PET-OMat-S (machine-learned potential) run on Mg1 Pb2 Se4 Sn1 (C2/m, #12) (remark: without LO-TO splitting) finished: highest optical phonon frequency at Γ = 185 cm^-1
r2SCAN+SOC run on MoFe2GaN (P4/mmm) finished: total magnetic moment per atom = 0.81 Bohr magnetons per atom
r²SCAN run on RhCuAl4 (R-3m) finished: mass density = 4.694 g/cm³, average nearest-neighbour interatomic distance = 2.502 angstrom, unit cell dimension a = 4.073 angstrom, lattice parameter c = 20.27 angstrom, Rh-site bond length averaged over the 8 nearest neighbours = 2.513 angstrom
PET-OMAD-S (machine-learned potential) run on chalcopyrite AgAlSe2, +1% uniaxial strain along [100] finished: E_strained − E_unstrained = 0.216 meV atom⁻¹, uniaxial stress (tension positive) = 0.300 GPa
PET-MAD-S 1.6 (machine-learned potential) run on B2 Ta2 W1 (P4/mbm, #127) finished: volume per atom = 12.2 Å3/atom
PET-OMat-S (machine-learned potential) run on ordered Sr0.5Ca0.5Sc2O4 (F-43m, #216), +2.25% biaxial strain in the (110) plane, other dimensions held (remark: without LO-TO splitting) finished: highest optical phonon frequency at Γ = 587 cm^-1
PET-OMat-S (machine-learned potential) run on PbMnF6 (R-3m) finished: elastic stiffness coefficient c44 = 19.06 GPa, polycrystalline Poisson's ratio ν (Hill average) = 0.410, polycrystalline P-wave velocity = 3.448 km/s, transverse sound velocity vt of the polycrystalline aggregate = 1.343 km/s, Debye temperature (elastic) = 190.5 K
r²SCAN run on ordered PbS0.25Se0.5Te0.25 (R3m, #160), +1.5% biaxial strain in the (11-20) plane finished: min. optical phonon freq. at Γ (imag. as negative) = 25.29 cm^-1
HSE run on NiZnSi (P42/mmc) finished: theoretical band gap Eg = 0.00 eV
mBEEF run on Ag2 Cu1 Sb1 Te4 (I-42m, #121) finished: density of states N(E) averaged over approximately EF ± 0.2 eV = 0.375 states/eV per atom
HSE run on Mo2 V1 W3 (P4/mmm, #123), on the lattice of VNb2W3 finished: theoretical band gap Eg = 0.00 eV
LDA run on Si1 Zn3 (P6_3/mmc, #194) finished: volume per atom = 14.3 Å3/atom
HSE run on C3 Sc2 Y4 (C2/m, #12) finished: density of states N(E) averaged over approximately EF ± 0.2 eV = 0.510 states/eV per atom, G_Hill = 38.81 GPa, aggregate Young's modulus Y (VRH) = 98.89 GPa, polycrystalline Poisson's ratio ν (Hill average) = 0.274, polycrystalline P-wave velocity = 5.465 km/s, transverse sound velocity vt of the polycrystalline aggregate = 3.049 km/s
LDA run on Hf3NbS8 (P-3m1) finished: formation energy from the elements = -1.55 eV per atom
vdW-DF run on Ba1 I2 (I4/mmm, #139) finished: volume per atom = 48.7 Å3/atom [experimental value: Ba1 I2 (Pnma): volume 42.18 Å³/atom (diffraction)]
r²SCAN run on Ca1 O5 Pb1 Zr1 (P-1, #2), +2.4% uniaxial strain along [100], other dimensions held finished: static εr = 43.4
PET-MAD-S 1.6 (machine-learned potential) run on Cs2 Ge1 P2 (Ibam, #72), -3.6% biaxial strain in the (100) plane, other dimensions held (remark: without LO-TO splitting) finished: highest optical phonon frequency at Γ = 375 cm^-1
r²SCAN run on In2 Rb1 Se4 Tl1 (P-6m2, #187) finished: formation energy from the elements = -0.84 eV per atom
LDA run on CsIrSe2 (R-3m) finished: theoretical band gap Eg = 0.81 eV
HSE run on Hf1 N2 Ti2 (Immm, #71), at 5 GPa finished: density of states N(E) averaged over approximately EF ± 0.2 eV = 0.280 states/eV per atom
HSE run on Na1 Nb1 O3 (P4mm, #99) finished: formation energy from the elements = -2.57 eV per atom [experimental value: Na1 Nb1 O3 (rhombic, Pbcm): formation enthalpy -1325 kJ/mol (298 K)]
GGA-PBEsol run on Br1 Ca1 N1 Sr1 (P6_3mc, #186), on the lattice of SrCaNI finished: theoretical band gap Eg = 1.90 eV
WC run on Al3 As1 Sb2 (P3m1, #156), at 2 GPa finished: theoretical direct band gap = 0.455 eV
r²SCAN run on Al1 Na1 Se2 (I-42d, #122) finished: CBM effective mass = 0.24 m_e